According to PBEsol, Au4AlGa3Te8 [P1] has an E_f of -0.16 eV/atom.
At the r²SCAN level, Ti5FeSn2O [Cm] shows a total magnetic moment per atom of 0.37 μB/atom.
At the HSE06 level, tetragonal CaO2 [I4/mmm, tetragonal] (8 GPa) shows a mean atomic volume of 11.2 Å^3/atom.
At the r²SCAN level, hexagonal GaCoY3S7 [P63, hexagonal] (FM spin arrangement) shows a mean atomic volume of 20.5 Å^3/atom.
According to PET-MAD-S 1.6+D3(BJ) (machine-learned potential), trigonal BaAt2 [P-3m1, trigonal] has a mean atomic volume of 56.3 Å^3/atom.
According to MVS, AlMn2B2 MAB phase (+2% [001] uniaxial strain) has a near-Fermi-level density of states (DOS, window half-width ≈ 0.2 eV) of 0.612 states/eV per atom, a spin polarisation near the Fermi level of -36.91 % and a maximum site-projected spin moment of 2.449 μB. When unstrained AlMn2B2 (Cmmm) is measured, the ordered moment is 0.71 μB (for Mn, 1.6 K, neutron powder diffraction).
According to r²SCAN, Sc2Sb4O8BrCl [I4/mmm] has an E_f of -2.16 eV/atom.
At the r²SCAN level, trigonal GeSi3C3Sn [P3m1, trigonal] (-3% [0001] uniaxial strain) (remark: doubtful) shows an elastic strain energy of 14.19 meV per atom.
According to PBEsol, monoclinic Bi2Ni3Te2 [C2/m, monoclinic] has a computed band gap of 0.00 eV.
According to PBEsol, KTlO [C2/m] (remark: without LO-TO splitting) has an ω_max(Γ) of 355 1/cm.
According to PET-OMat-S (machine-learned potential), tetragonal Ga2Y [I41/amd, tetragonal] has a bulk modulus B_0 of 71 GPa.
At the rev-vdW-DF2 level, orthorhombic PbSiC2 [Pmm2, orthorhombic] (remark: doubtful) shows a mean Fermi velocity ⟨v_F⟩ of 6.995 10⁵ m/s.
At the HSE06+D3 level, monoclinic SiH4 [C2/c, monoclinic] (2 GPa) shows a ρ_calc of 1.031 g/cm^3, a mean NN distance of 1.477 Å, a shortest bond length from H to its first coordination sphere of 1.476 Å and a longest H–neighbour distance in the first coordination sphere of 1.478 Å.
According to GW (G0W0 from r2SCAN), palmierite-type V2Ba3O8 ((0001) in-plane biaxial strain of -2%) has a computed minimum direct band gap of 6.493 eV. Experiment gives unstrained V2Ba3O8 (R-3m) a band gap of 3.8 eV (powder, diffuse reflectance).
According to r2SCAN+rVV10, monoclinic CrBiCl6 [C2, monoclinic] (spin-parallel state) has a maximum site-projected spin moment of 2.688 μB.
According to PBEsol, rhombohedral Ga5NAs3Sb [R3m, rhombohedral] has an E_f of -0.10 eV/atom.
According to PET-MAD-S 1.6+D3(BJ) (machine-learned potential), tetragonal CsGeN [P4/nmm, tetragonal] has an arithmetic mean of the Voigt and Reuss shear moduli of 6.42 GPa, a Hill-averaged Young's modulus of 16.19 GPa, a ν_H of 0.261, a longitudinal sound speed in the polycrystalline material of 2.297 km/s, a polycrystalline shear wave velocity of 1.306 km/s and a θ_D from the mean sound velocity of 135.8 K.
At the PBEsol level, orthorhombic Mg2PbSe2Te [Immm, orthorhombic] (+2.25% [001] uniaxial strain) shows a m_e* of 0.31 m0.
According to r²SCAN, tetragonal Cu4Au3Si [P4/mmm, tetragonal] has a near-Fermi-level density of states (DOS, window half-width ≈ 0.2 eV) of 0.282 states/eV per atom.
According to r2SCAN+rVV10, triclinic C4H4GaI3N2 [P-1, triclinic] has a hole effective mass (harmonic mean over directions) of 1.998 m0.
At the LDA level, trigonal InAu2PdAg [P3m1, trigonal] shows a computed band gap of 0.00 eV.
At the r²SCAN level, tetragonal AlPt2Mg [P4/mmm, tetragonal] (+0.5% [001] uniaxial strain) shows a near-Fermi-level density of states (DOS, window half-width ≈ 0.2 eV) of 0.260 states/eV per atom, a mean Fermi velocity ⟨v_F⟩ of 7.984 10⁵ m/s, an elastic strain energy of 0.136 meV per atom and a tension-positive uniaxial stress of 0.707 GPa.
At the r²SCAN level, orthorhombic MoSi3C4 [Fmm2, orthorhombic] (Amm2 ordering) shows a near-Fermi-level density of states (DOS, window half-width ≈ 0.4 eV) of 0.505 states/eV per atom and a configurational energy (Pmm2 ordering taken as zero) of 91.03 meV per atom.
At the PBEsol+DMFT level, tetragonal ZrPdF6 [I4/m, tetragonal] (fixed CuZrF6 cell) shows a largest local d moment surviving at long times in the paramagnet of 1.834 μB and a largest instantaneous d-shell magnetic moment of 1.878 μB.